formula & space group & case & experimental value & theory & remark & result \\
\hline
CdCl2-type cobalt dichloride & - & - & volume 21.09 Å³/atom (diffraction) & rVV10 & - & volume 20.8 Å³ per atom \\
monoclinic Mg3HgS3Se & Pm & point defect V_Se^{×}, 32-atom supercell, elemental reference states & - & PBE+D3(BJ) & - & formation energy 1.73 eV \\
hexagonal titanium(II) sulfide & P-6m2 & (11-20) surface, 11.2 Å thin film & - & DFT (r2SCAN) & - & density of states within about 0.2 eV of the Fermi level 0.592 states/eV per atom \\
CdHgZnTe3 & Imm2 & (010) surface, 6.9 Å film & - & DFT (LDA) & - & electron affinity 4.30 eV \\
triclinic InGa2Al3As3P3 & P1 & - & - & WC & - & hole mass (harmonic mean over directions) 0.196 m_e \\
wurtzite carborundum & - & point defect Ge_C, site fraction 1/18 & undoped SiC (2H, P63mc): band gap 3.3 eV (indirect) & HSE06@PBE & - & calculated widest gap near the Fermi level 2.522 eV; calculated gap between filled and empty levels 2.522 eV \\
InGaAlAs3 & Imm2 & neutral As vacancy (next to 2 Al and 2 In), 30-atom cell, from the pure elements & - & DFT-PBE & - & formation energy 2.82 eV \\
B1 indium(III) nitride & - & (001) surface, 7.1 Å thin film & - & DFT-PBEsol & - & density of states within about 0.2 eV of the Fermi level 0.152 states/eV per atom \\
monoclinic Na2Nb4O11 & C2/m & point defect Cu_Na, site fraction 1/4 & - & DFT (r2SCAN) & - & substitution energy 3.40 eV \\
Cu3Au-type Ni3Pt & - & point defect V_Ni^{×}, 32-atom supercell, Pt-rich conditions & - & DFT-PBE & - & formation energy 1.23 eV \\
NbP & I41md & (110) surface, 5.9 Å film & - & MS2 & doubtful: it includes the strain energy of another functional's geometry & surface energy 2.35 J/m² \\
cotunnite-type CaH2 & Pnma & neutral H vacancy (11-fold site), 48-atom cell & - & DFT-PBE & - & net spin moment of the cell 1 μB; largest spin moment on one atom 0.030 μB \\
orthorhombic MnZnF2Cl2 & Cmmm & (100) surface, 6.8 Å thin film & - & DFT-PBEsol & - & largest spin moment on one atom 3.850 μB \\
orthorhombic CaSn & Cmcm & (010) surface, 11.3 Å thin film & - & DFT (LDA) & - & density of states within about 0.2 eV of the Fermi level 0.470 states/eV per atom \\
orthorhombic NbPS & Immm & (001) surface, 17.8 Å thin film & - & DFT-PBEsol & - & density of states within about 0.2 eV of the Fermi level 0.432 states/eV per atom \\
monoclinic ordered Cd0.75Hg0.25Te & Cm & (010) surface, 9.2 Å thin film & - & DFT (LDA) & - & electron affinity 3.92 eV \\
monoclinic Rb2GeS3 & C2/m & point defect N_S (6-fold site), with 16.7% nitrogen & - & HSE06@PBE & doubtful & calculated widest gap near the Fermi level 2.029 eV \\
cubic lithium iodide & Fm-3m & (110) surface, 8.5 Å thin film & bulk LiI (NaCl structure, Fm-3m): band gap 6.1 eV & DFT (r2SCAN) & - & calculated band gap 4.43 eV \\
diamond cubic elemental silicon & Fd-3m & (001) surface, H-terminated 4.1 Å slab & - & DFT (LDA) & doubtful: it includes the strain energy of another functional's geometry & surface energy relative to the bulk and H2 molecules 0.335 J/m² \\
rhombohedral Hg3Zn2Se2Te3 & R3m & (11-20) surface, 8.9 Å thin film & - & DFT-PBE & - & electron affinity 4.32 eV \\
rhombohedral Sb2SeTe2 & R3m & 2D slab, number of layers: 3 & - & HSE03 & doubtful & electron affinity 4.99 eV \\
hexagonal MoSiC2 & P63mc & point defect P_C (3-fold site), with 25% phosphorus & - & DFT (r2SCAN) & - & density of states within about 0.4 eV of the Fermi level 0.525 states/eV per atom \\
orthorhombic ordered Hf0.8Zr0.2N & Immm & (010) surface, 9.0 Å thin film & - & DFT-PBEsol & - & density of states within about 0.2 eV of the Fermi level 0.422 states/eV per atom \\
SnPtS2Se2 & C2/m & - & - & PBE+D3(BJ) & - & formation energy -0.41 eV per atom \\
tetragonal ThRu2Ge2 & I4/mmm & (100) surface, 4.2 Å thin film & - & DFT-PBEsol & - & density of states within about 0.2 eV of the Fermi level 0.818 states/eV per atom \\
cubic cadmium(II) oxide & F-43m & - & CdO (Fm-3m): optical gap 2.5 eV & DFT (r2SCAN) & doubtful: so small a gap may close between the k-points & calculated band gap 0.03 eV \\
Hf3S5Se & P3m1 & Te substituting for S (site 5 of 5), 1 in 20 & - & PBE+D3(BJ) & - & lattice constant a 3.634 Å; lattice constant c 17.68 Å; mean distance from the doped site to its 3 nearest neighbours 2.861 Å; change in volume per atom 2.147 % \\
B2S2Te & - & 2D slab & - & DFT-PBE & - & lattice constant a 3.124 Å; height between the outermost atoms 6.526 Å \\
PbCdTe2 & R-3m & - & - & DFT-PBE & - & elastic constant C33 64.13 GPa; elastic constant C44 21.78 GPa \\
rhombohedral SnHfO3 & R-3 & 2D slab, 1-layer-thick film & - & r²SCAN+rVV10 & - & ionization energy 5.86 eV \\
h-gallium(II) telluride & - & 2D slab, 1-layer-thick film & - & r²SCAN+D3(BJ) & - & electron affinity 3.74 eV \\
xenotime-type lutetium orthophosphate & - & (110) surface, 7.2 Å thin film & bulk LuPO4 (I41/amd): band gap 8.3 eV & DFT-PBEsol & - & calculated smallest direct gap 4.556 eV \\